First-principles data

Q: What does vdW-DF give for the Co_{Pt} defect (next to 4 Al, 4 Ni and 4 Pt) in Pt₄Ni₃Al₂ in C2/m (1 of 16 replaced)?
A: The density of states within about 0.4 eV of the Fermi level is 0.953 states/eV per atom, the spin polarisation near the Fermi level is -19.39 %, the net spin moment of the cell is 4.243 μB and the largest spin moment on one atom is 1.400 μB.

Q: What does PET-OMAD-S (machine-learned potential) give for the neutral V_{Pd} defect (11-fold site) in CaPd₆As₄ in P6̄m2 (33-atom cell, chemical potentials of the pure elements)?
A: The formation energy is 0.9 eV.

Task: estimate the DFT-PBEsol result for RbKCuAs in Ama2.
Answer: electron effective mass 0.27 m_e

Q: What does PET-OMat-S (machine-learned potential) give for NbRhPt3 in Cmcm?
A: The bulk modulus is 243 GPa.

Task: estimate the HSE12s result for the Al_{Ge} defect (site 1 of 11) in SnGe₁₁ in Pm (1 of 44 replaced).
Answer: density of states within about 0.4 eV of the Fermi level 0.101 states/eV per atom

Q: What does hybrid DFT (HSE06) give for a (100) slab of Na₂ZnPH in P2₁/m (12.0-Å-thick slab)?
A: The surface energy is 0.3 J/m2.

Task: estimate the hybrid DFT (HSE06) result for the (11-20) surface of Mg2Zn3STe4 in R3m (6.4 Å film).
Answer: ionization potential 5.9 eV

Task: estimate the hybrid DFT (HSE06) result for a (110) slab of elemental gallium-III in I4/mmm (10.0-Å-thick slab).
Answer: work function 4.3 eV
Measurements on Ga (orthorhombic, Cmce) find a work function of 4.2 eV.

Task: estimate the LAK result for a (001) slab of wolframite-type magnesium wolframate (9.9-Å-thick slab).
Answer: calculated band gap 3.7 eV
Experimentally, bulk MgWO4 (P2/c) has a band gap of 4.95 eV (77 K, excitation threshold of thermally stimulated luminescence).

Task: estimate the DFT-PBEsol result for Nb₈Fe₂PdSb₄ in C2.
Answer: density of states within about 0.4 eV of the Fermi level 0.804 states/eV per atom

Task: estimate the hybrid DFT (HSE06) result for the neutral V_{Sn} defect in Cs₂Sn₂O₃ in R3̄m (28-atom cell, chemical potentials of the pure elements) (remark: doubtful: it includes the strain energy of another functional's geometry).
Answer: formation energy 4.4 eV

Q: What does optB86b-vdW give for a (110) slab of CaZn in Pm3̄m (20.4-Å-thick slab) (remark: doubtful: it includes the strain energy of another functional's geometry)?
A: The surface energy is 0.8 J/m2.

Q: What does DFT (r2SCAN) give for YSc₃O₆ in Pmn2₁?
A: The mean distance from Y to its 7 nearest neighbours is 2.285 Å.

Task: estimate the DFT-PBEsol result for Ti₃Fe₂Cu in P4/mmm.
Answer: density of states within about 0.4 eV of the Fermi level 0.777 states/eV per atom

Task: estimate the DFT (r2SCAN) result for Ca3Mg2Ag in P4/mmm.
Answer: density of states within about 0.2 eV of the Fermi level 0.758 states/eV per atom

Q: What does DFT-PBEsol give for the Cl_{S} defect (next to 3 Cu and 1 Ge) in copper germanium sulphide (Cu₂GeS₃) in Imm2 (1 of 15 replaced)?
A: The density of states within about 0.4 eV of the Fermi level is 0.199 states/eV per atom.